DFT results

bismuth telluride, nanosheet; HSE06@PBE; calculated lowest direct band-gap energy E_dir 1.850 eV
Ag3In2Sn [P4/mmm]; LAK; mean density of states in a window of roughly ±0.2 eV centred on E_F 0.340 states/eV per atom
Sr2ZrSnO6 [P4/mmm]; HSE06@PBE; calculated lowest direct band-gap energy E_dir 5.559 eV
Sn2GeSiO8 [Pmmm]; LDA (remark: doubtful: it includes the strain energy of another functional's geometry); ΔE_f -2.03 eV/atom
Hf2Zr3NbN6 [P3m1]; GGA-PBE (remark: doubtful: it includes the strain energy of another functional's geometry); ΔE_f -1.58 eV/atom
GaAlN2 [R3m], [11-20] axis strained by +1.5%, remaining dimensions unchanged; PBE0@PBE; calculated lowest direct band-gap energy E_dir 4.509 eV
rock-salt NaBr [Fm-3m], -1.2% biaxial strain in the (001) plane; PBE+D3(BJ); calculated band gap 4.31 eV [experiment: unstrained NaBr (NaCl structure, Fm-3m): band gap 7.5 eV (approximate value)]
NiCdZnO3 [Imm2]; MACE-MPA-0 (machine-learned potential); VRH shear modulus G 21.82 GPa; E_VRH 61.22 GPa; Voigt-Reuss-Hill Poisson ratio ν_VRH 0.403; longitudinal wave speed c_L in a polycrystal 4.832 km s⁻¹; transverse wave speed c_T in a polycrystalline solid 1.951 km s⁻¹; Debye temperature from elastic constants 274.7 K
cubic perovskite CsCaF3 [Pm-3m], +3.38% shear strain between [110] and [001]; GGA-PBE; static dielectric constant κ 9.7
Ba2MnFeO6 [P4/mmm], biaxial ε_∥ = +2%, (001) plane; r²SCAN; total magnetic moment per atom 0.70 μB/atom
TiNb2TaC4 [P2/m], biaxial ε_∥ = +2.4%, (100) plane; GGA-PBE; calculated band gap 0.00 eV
wurtzite silicon carbide; non-SCC DFTB (tight binding); energy relative to the R3m phase 12.11 meV/atom
rock-salt SnTe [Fm-3m], -2% biaxial strain in the (001) plane; GGA-PBEsol (remark: without LO-TO splitting); highest Γ-point phonon frequency 62 cm⁻¹ [experiment: unstrained SnTe (rock salt, Fm-3m): zone-centre TO phonon 3.2 meV (4 K)]
Al3GaO6 [R-3], 50% unlike-species pairs, R-3 ordering; GGA-PBEsol; mass density 4.618 g cm⁻³; mean nearest-neighbour distance 1.871 Å; lattice constant a 4.835 Å; cell parameter along the c axis 26.28 Å
InGaScAlS6 [R3]; SevenNet-0 (machine-learned potential); K_0 77 GPa
InGaS2 [R3m], at the lattice parameters of InGaSe2; PBE+D3(BJ); C33 6.76 GPa; C44 6.11 GPa
CsInCl2 [Cmcm]; GGA-PBEsol; directionally averaged hole effective mass (harmonic mean) 0.578 m_e
Hf2VNiSi4 [Pm]; PET-OMat-S (machine-learned potential); ΔE_f -0.41 eV/atom
MoC [F-43m]; GGA-PBE; mean density of states in a window of roughly ±0.2 eV centred on E_F 0.597 states/eV per atom
Fe2CO [R-3m], spins ferromagnetic; LDA; volume per atom 8.2 Å³ per atom
aluminum niobate [P21/c]; MACE-MPA-0 (machine-learned potential); volume per atom 9.7 Å³ per atom
Ag4In2SnSb [Pmm2]; PBE+D3; Debye temperature from elastic constants 133.4 K
Ga4PAs3 [Amm2]; B3LYP; calculated lowest direct band-gap energy E_dir 1.896 eV [experiment: Ga4PAs3 (alloy, F-43m): band gap 1.72 eV (film, photoluminescence)]
Mg3ZnO4 [P-43m]; GGA-PBE; static dielectric constant κ 6.8
InGa3Al2N6 [P3m1]; BLYP; effective mass of electrons 0.22 m_e
VPtSSe3 [P3m1]; PBEsol+D3(BJ)-ATM; total magnetic moment per atom 0.21 μB/atom
Ga2Al2NP3 [Fmm2]; GGA-PBE; volume per atom 17.9 Å³ per atom
Ca2TiMnO6 [P4/mmm]; MACE-MPA-0 (machine-learned potential) (remark: not the ground state); K_0 168 GPa
LuScAl2O6 [P4/mmm]; GGA-PBE; ΔE_f -2.97 eV/atom
Hf2Ti6CN3 [C2/m], -1.5% [100] uniaxial strain; PET-MAD-S 1.6 (machine-learned potential); strain-induced change in total energy 1.320 meV/atom; applied uniaxial stress (σ > 0 for tension) -1.846 GPa
Ca2Ag3VO6 [Fddd]; PBE+U; total magnetic moment per atom 0.00 μB/atom
marcasite-type OsP2 [Pnnm], +0.8% uniaxial strain along [010]; GGA-PBE; volume per atom 15.0 Å³ per atom [experiment: unstrained OsP2 (Pnnm): volume 14.64 Å³/atom (diffraction)]